We ran the Bethe-Salpeter equation (on r2SCAN's bands) on monoclinic Ga$_2$O$_3$ and found that its Bethe-Salpeter binding energy E$_b$ of the first singlet exciton is 0.253 eV, its energy offset ΔE of the lowest optically bright exciton from the lowest singlet state is 0.000 meV and its energy of the first non-dark singlet exciton relative to the lowest singlet is 0.000 meV. Experiment gives it an exciton binding of 0.12 eV (by spectroscopic ellipsometry, on a single crystal).
When Cu$_2$ZrTe$_3$ (C2/m, monoclinic) is calculated with r2SCAN+rVV10, the bulk modulus B is 48 GPa.
We ran Boltzmann equation in the hybrid HSE06, with Ca's mass set to 300 on Ca2Ni3O8 (C2/m) (temperature: 300, mass of: Ca, mass: 300.0) and found that its coherence fraction κ$_C$/κ$_L$ at 300 K (HSE06 phonon BTE, one element's mass changed) is 1.59 %, its HSE06-BTE ratio of four-phonon to total scattering for heat-conducting modes at T = 300 K, with the mass of one atomic species altered is 3.1 %, its κ$_L$-weighted median phonon MFP at 300 K (HSE06 BTE, one element's atomic mass modified) is 90.9 nm, its HSE06 phonon BTE thermal conductivity in the a direction at 300 K with a modified mass for one atomic species is 9.90 W/m·K, its lattice thermal conductivity along the b axis at 300 K from the Boltzmann transport equation in HSE06 with the atomic mass of one element changed is 12.17 W/m·K and its lattice thermal conductivity along the c axis at 300 K (BTE, HSE06) with the atomic mass of one element altered is 14.33 W/m·K.
When Bi$_4$GeSe$_4$ (P$\bar{3}$m1, trigonal) is calculated with r2SCAN+D4, the enthalpy of formation is -0.26 eV per atom.
We ran DFT-r2SCAN on Mg$_2$CdZnS$_4$ (I$\bar{4}$2m, tetragonal) and found that its enthalpy of formation is -1.27 eV per atom.
When YTaB$_4$ (Pbam, orthorhombic) (no spin) is calculated with DFT-r2SCAN, the enthalpy of formation is -0.69 eV per atom.
We ran DFT-r2SCAN on MgTa$_2$O$_6$ (P4$_2$/mnm, tetragonal) and found that its phonon mean free path at 50% cumulative lattice thermal conductivity at 300 K (BTE, r2SCAN) is 21.4 nm, its mean κ$_{lat}$ at 300 K with no phonon–isotope scattering (r2SCAN phonon BTE) is 6.54 W/m·K, its τ$_{4ph}$⁻¹/τ$_{tot}$⁻¹ for heat-carrying modes (r2SCAN-BTE, T = 300 K) is 13.8 % and its r2SCAN lattice thermal conductivity for 50 nm grains normalized to the bulk value at 300 K is 61.1 %.
When the (114) facet of Ni$_2$MnGa (I4/mmm, tetragonal) is calculated with DFT-r2SCAN, the surface energy γ is 2.00 J m-2.
When Na$_2$Mo$_2$O$_7$ (Cmce, orthorhombic) is calculated with Boltzmann equation in r2SCAN, the wave-like tunneling fraction of the lattice thermal conductivity at 300 K from the Boltzmann transport equation with r2SCAN is 26.17 % and the mean relative phonon linewidth at 300 K (r2SCAN) is 4.0 %.
When W$_2$N (P6$_3$/mmc, hexagonal) (temperature: 300, grain: 20, mass of: N, mass: 56.0) is calculated with Boltzmann equation in r2SCAN+rVV10, with N's mass set to 56 (remark: without scattering by electrons; metallic, and in good metals electrons carry most of the heat; the lattice part leaves out scattering by electrons, so may be too high), the κ$_l$,b (300 K, BTE, r2SCAN, mass substitution on one element) is 59.28 W/m·K, the c-axis lattice thermal conductivity at 300 K from the Boltzmann transport equation in r2SCAN with the atomic mass of one element altered is 31.27 W/m·K and the orientationally averaged lattice thermal conductivity κ$_{lat}$ with boundary scattering in 20 nm grains and the mass of one element changed (r²SCAN-BTE, T = 300 K) is 12.33 W/m·K.
When the (110) facet of NbRhSb (F$\bar{4}$3m, cubic) is calculated with DFT-r2SCAN, the E$_{vac}$ − E$_F$ is 4.57 eV.
When the (10$\bar{1}$7) facet of Mn$_2$FeTaO$_6$ (R3, rhombohedral) is calculated with DFT-r2SCAN, the surface energy γ is 0.99 J m-2.
When Sb$_2$S$_3$ (Pnma, orthorhombic) is calculated with Boltzmann equation in r2SCAN+rVV10, the wave-like tunneling fraction of the lattice thermal conductivity at 300 K from the Boltzmann transport equation with r2SCAN is 20.00 %, the κ$_L$,max/κ$_L$,min at 300 K (r2SCAN, BTE) is 4.63, the r2SCAN BTE phonon thermal conductivity κ$_{ph}$ in the direction of poorest heat conduction at 300 K is 0.57 W/m·K, the r2SCAN Boltzmann-equation mean phonon linewidth relative to frequency at 300 K is 6.00 % and the mean κ$_{lat}$ at T = 300 K obtained by solving the phonon Boltzmann equation with r2SCAN force constants is 1.37 W/m·K. When it is measured, the thermal conductivity is 1.3 W/(m K) (300 K).
When YNiC (P4$_2$/mmc, tetragonal) is calculated with DFT-r2SCAN, the magnetic moment per atom is 0.00 μB/atom.
When Ac3BiO7 (Cmcm) (temperature: 300, mass of: Ac, mass: 138.9) is calculated with Boltzmann equation in r2SCAN, with Ac's mass set to 138.9, the orientation-averaged phonon thermal conductivity at 300 K from the Boltzmann transport equation using r²SCAN and a modified mass for one element is 3.35 W/m·K, the largest eigenvalue of κ$_{lat}$ (r2SCAN, phonon BTE, T = 300 K, one element's mass altered) is 4.50 W/m·K, the lattice thermal conductivity along the least conductive direction at 300 K (BTE, r2SCAN, one element's atomic mass modified) is 2.14 W/m·K, the lattice thermal conductivity anisotropy κ$_{max}$/κ$_{min}$ at 300 K with one element's mass changed (BTE, r2SCAN) is 2.10, the orientationally averaged lattice thermal conductivity κ$_l$ at 300 K with monoisotopic elements and mass substitution on one species (Peierls–Boltzmann equation, r2SCAN) is 3.35 W/m·K and the mean phonon Γ/ω at 300 K (r2SCAN BTE, atomic mass of one species altered) is 4.47 %.
We ran DFT-r2SCAN on the (01-15) surface of Ta3MnFe8 (R3m) and found that its surface energy γ is 2.92 J m-2.
We ran DFT-r2SCAN on CsBiMo$_2$O$_8$ (P2/c, monoclinic) and found that its shear elastic modulus is 9 GPa and its tensile modulus is 25 GPa.
When the (100) facet of Ti$_3$Sn$_7$O$_{20}$ (Cmmm, orthorhombic) is calculated with r2SCAN+rVV10, the surface energy γ is 1.33 J m-2.
When Fe$_4$O$_3$F$_5$ (Cmcm, orthorhombic) is calculated with r2SCAN+U, the calculated VBM–CBM gap is 1.06 eV.
We ran Boltzmann equation in r2SCAN+rVV10 on Cu3TaTe2Se2 (Cmm2) and found that its wave-like tunneling fraction of the lattice thermal conductivity at 300 K from the Boltzmann transport equation with r2SCAN is 1.10 %, its κ$_L$,max/κ$_L$,min at 300 K (r2SCAN, BTE) is 1.08, its r2SCAN BTE phonon thermal conductivity κ$_{ph}$ in the direction of poorest heat conduction at 300 K is 4.66 W/m·K, its mean relative phonon linewidth at 300 K (dispersion-corrected r2SCAN) is 1.5 % and its mean phonon thermal conductivity κ$_{ph}$ at 300 K calculated using r2SCAN with van der Waals corrections is 4.82 W/m·K.
We ran r2SCAN, with independent particles on Zr$_3$Ga$_5$ (Cmcm, orthorhombic) and found that its extinction coefficient κ of the film at a wavelength of 193 nm is 2.89, its real part of the film's complex refractive index at 193 nm is 1.57 and its thickness for OD 3 at 193 nm is 37 nm.
We ran r2SCANh on CuGaTeSe (Cc, monoclinic) and found that its magnetic moment per atom is 0.00 μB/atom.
We ran DFT-r2SCAN on the (01$\bar{1}$1) facet of Ca$_9$Ge$_3$O$_2$ (P$\bar{3}$m1, trigonal) and found that its surface energy γ is 0.87 J m-2.
We ran DFT-r2SCAN on Th$_3$UN$_6$ (R$\bar{3}$, rhombohedral) and found that its density ρ is 9.84 g/cm³, its decomposition energy (negative if stable) is -69 meV per atom and its energy of cohesion is 7.03 eV per atom.
When Mo$_4$N$_3$ (Imm2, orthorhombic) is calculated with DFT-r2SCAN, the ρ$_{ph}$(300 K) along the best-conducting direction (r2SCAN) is 39.05 micro-ohm cm, the resistivity ratio of the least conductive to the most conductive direction at the r2SCAN level is 2.12, the electrical resistivity due to phonon scattering at 77 K, calculated with Ziman's formula and the r2SCAN functional is 5.48 micro-ohm cm, the phonon-limited temperature coefficient of resistivity α (r2SCAN, 300 K) is 0.411 % per K, the Drude relaxation time at 300 K (r2SCAN) is 5.5 fs and the r2SCAN plasma frequency is 4.23 eV.
We ran r2SCAN+U, with HSE06's ε∞ on BaFe$_2$O$_4$ (Cmc2$_1$, orthorhombic) and found that its frequency of the highest optical mode at the Γ point (LO–TO splitting included) is 800 cm^-1.
When chalcopyrite NaPN$_2$ is calculated with DFT-r2SCAN, the enthalpy of formation is -0.80 eV per atom.
We ran DFT-r2SCAN on LaBiO$_2$I$_2$ (P4mm, tetragonal) and found that its clamped-ion dielectric permittivity ε(∞) is 5.50, its lowest zone-centre optical mode frequency is -20 cm^-1 and its frequency of the highest optical mode at the Γ point (LO–TO splitting included) is 502 cm^-1.
When orthorhombic Ag$_8$SiS$_6$ is calculated with DFT-r2SCAN, the shear elastic modulus is 12 GPa and the tensile modulus is 34 GPa.
We ran DFT-r2SCAN on the (210) surface of YSbTe (Pnma) and found that its surface energy γ is 0.65 J m-2.
When Ag$_6$(PF$_6$)F$_6$ (R$\bar{3}$, rhombohedral) is calculated with DFT-r2SCAN, the calculated VBM–CBM gap is 0.00 eV.
When cubic spinel Zn$_2$GeO$_4$ (Fd$\bar{3}$m, cubic) is calculated with DFT-r2SCAN, the average volume per atom is 10.3 Å3/atom. Experiment gives Zn2GeO4 (R-3) a volume of 13.41 Å³/atom (diffraction).